Pb5ZnS3Se3 (R3, rhombohedral); GGA-PBEsol (remark: without LO-TO splitting); highest zone-center phonon: 215 cm⁻¹
CN (Pnnm, orthorhombic), -1.5% equibiaxial strain in (010); HISS (remark: without LO-TO splitting); highest zone-center phonon: 1513 cm⁻¹; vs experiment: unstrained CN (Pbca): highest zone-centre phonon = 2340 cm⁻¹ (20 K, Raman spectroscopy)